Computed values

compound & symmetry & system & functional & average volume per atom [A^3/atom] & observed \\
\hline
Ge$_{2}$Sb$_{4}$Te$_{5}$ & #166 & - & DFT-PBE & 31.0 & - \\
CmHf$_{2}$Ta$_{2}$C$_{5}$ & #12 & - & DFT-r2SCAN & 12.6 & - \\
KH4F5 & C2/m & - & r2SCAN+rVV10 & 10.8 & - \\
K$_{2}$SnSeS & #62 & - & r2SCAN+rVV10 & 32.2 & - \\
Cs4PdSn4 & C2/c & - & DFT-r2SCAN & 42.5 & - \\
Pb$_{3}$WO$_{6}$ & #146 & - & DFT-r2SCAN & 15.9 & - \\
ordered Ge$_{0.5}$Si$_{0.5}$H$_{3}$Br & #7 & - & r2SCAN+D4 & 17.4 & - \\
YBiTe3 & R3m & - & DFT-PBE & 36.1 & - \\
Pb3TaSe2 & P-6m2 & no spin & DFT-r2SCAN & 26.8 & - \\
Li$_{5}$SbSe$_{4}$ & #71 & - & r2SCANh & 21.2 & - \\
ordered Mg$_{0.2}$Hg$_{0.8}$Te & #119 & - & DFT-HSE06 & 35.1 & - \\
TlFe3Te3 & P21/m & - & DFT-r2SCAN & 24.4 & TlFe3Te3 (P63/m): volume 22.84 Å³/atom (diffraction) \\